With LAK, we obtain for InGaAlSb3 (P3m1) an E$_{form}$ of -0.27 eV atom⁻¹. Calculations on PbGeI$_4$ (C2/m) with WC yield an E$_{form}$ of -0.49 eV atom⁻¹. With MACE-MPA-0+D3(BJ) (machine-learned potential), we obtain for Ga$_2$InN$_3$ (P3m1) an E$_{form}$ of -0.37 eV atom⁻¹. Calculations on ScSbSTe$_2$ (Pm) with r²SCAN (remark: doubtful: it includes the strain energy of another functional's geometry) yield an E$_{form}$ of -0.88 eV atom⁻¹. With LDA, we obtain for Au4Cu2Pd3Sn3 (P3m1) (remark: doubtful: it includes the strain energy of another functional's geometry) an E$_{form}$ of 0.10 eV atom⁻¹. With GGA-PBE, we obtain for Sr6SiGeO2 (Pmma) (Pmma order with 33% unlike pairs) an E$_{form}$ of -1.37 eV atom⁻¹. Calculations on ZnCuO$_2$ (P3m1) with r²SCAN yield an E$_{form}$ of -1.03 eV atom⁻¹. Calculations on ZrS2 (Fm-3m) with WC yield an E$_{form}$ of -1.37 eV atom⁻¹. In the lab, ZrS2 (hexagonal, P-3m1) shows a formation enthalpy of -577.4 kJ/mol (298 K). With SevenNet-l3i5 (machine-learned potential), we obtain for FeTa$_2$Zr (P4/mmm) an E$_{form}$ of -0.03 eV atom⁻¹. With MACE-MPA-0 (machine-learned potential), we obtain for PbMgCa$_2$Ge$_2$ (P$\bar{4}$m2) an E$_{form}$ of -0.25 eV atom⁻¹. With rVV10, we obtain for InBN$_2$ (Amm2) an E$_{form}$ of 0.16 eV atom⁻¹. With MACE-MPA-0 (machine-learned potential), we obtain for ZrGeSi$_2$O$_8$ (P3m1) an E$_{form}$ of -2.63 eV atom⁻¹. With r²SCAN, we obtain for rock-salt cesium chloride (Fm$\bar{3}$m) an E$_{form}$ of -2.23 eV atom⁻¹. As measured, CsCl (Pm-3m) has a formation enthalpy of -443.04 kJ/mol (298 K). Calculations on Sn$_2$CuCd$_3$O$_8$ (Pm) with GGA-PBEsol yield an E$_{form}$ of -1.27 eV atom⁻¹. Calculations on SnTe$_2$ (tin ditelluride) (I$\bar{4}$2d) with PBE+D3 yield an E$_{form}$ of -0.07 eV atom⁻¹. With PBE+U, we obtain for Al$_{15}$HfEu$_4$ (R$\bar{3}$m) an E$_{form}$ of -0.18 eV atom⁻¹. With PET-OMat-S (machine-learned potential), we obtain for Mg2GeSiN4 (P21) an E$_{form}$ of -0.93 eV atom⁻¹. Calculations on SnCdSeTe (R3m) with MACE-MPA-0 (machine-learned potential) yield an E$_{form}$ of -0.39 eV atom⁻¹. With GGA-PBEsol, we obtain for GeSb$_2$Se$_4$ (R3m) (remark: doubtful: it includes the strain energy of another functional's geometry) an E$_{form}$ of -0.27 eV atom⁻¹. Calculations on YInSiMoS8 (I-4m2) with PET-MAD-S 1.6 (machine-learned potential) yield an E$_{form}$ of -0.84 eV atom⁻¹. Calculations on SnMgGe$_2$O$_7$ (C2) with MACE-MPA-0 (machine-learned potential) yield an E$_{form}$ of -2.02 eV atom⁻¹. With PBE+D3(BJ), we obtain for Ag2CdPb (F-43m) an E$_{form}$ of 0.13 eV atom⁻¹. With LAK, we obtain for AlGaSc$_2$O$_6$ (Cm) (remark: doubtful: it includes the strain energy of another functional's geometry) an E$_{form}$ of -3.17 eV atom⁻¹. With GGA-PBE, we obtain for PdTiSi$_2$ (Pmc2$_1$) (remark: doubtful: it includes the strain energy of another functional's geometry) an E$_{form}$ of -0.48 eV atom⁻¹. With GGA-PBEsol, we obtain for HfTiO$_4$ (hafnium titanate) (P4/mmm) an E$_{form}$ of -3.23 eV atom⁻¹. Measurements on HfTiO4 (orthorhombic alpha-PbO2 type, disordered, Pbcn) find a formation enthalpy of -2034 kJ/mol, or -3.513 eV/atom (powder, 298 K, oxide-melt solution calorimetry with tabulated oxide enthalpies). Calculations on SnSiGe$_2$ (P$\bar{4}$m2) with LDA (remark: doubtful: it includes the strain energy of another functional's geometry) yield an E$_{form}$ of 0.07 eV atom⁻¹. With SevenNet-0 (machine-learned potential), we obtain for SrAl2PbO6 (R32) an E$_{form}$ of -2.31 eV atom⁻¹. Calculations on MoHfCSi (R3m) with GGA-PBEsol yield an E$_{form}$ of -0.44 eV atom⁻¹. Calculations on Sc2Ge2Se5 (P-3m1) with LDA yield an E$_{form}$ of -1.03 eV atom⁻¹. Calculations on NbTaLi$_2$N$_2$Cl$_2$ (P$\bar{6}$m2) with PET-MAD-S 1.6 (machine-learned potential) (remark: doubtful: it includes the strain energy of another functional's geometry) yield an E$_{form}$ of -1.03 eV atom⁻¹. Calculations on Ge2Si3C3Sn2 (R3m) with MACE-MPA-0 (machine-learned potential) yield an E$_{form}$ of 0.32 eV atom⁻¹. Calculations on Ga$_3$ScO$_6$ (R3) with GGA-PBEsol yield an E$_{form}$ of -2.35 eV atom⁻¹.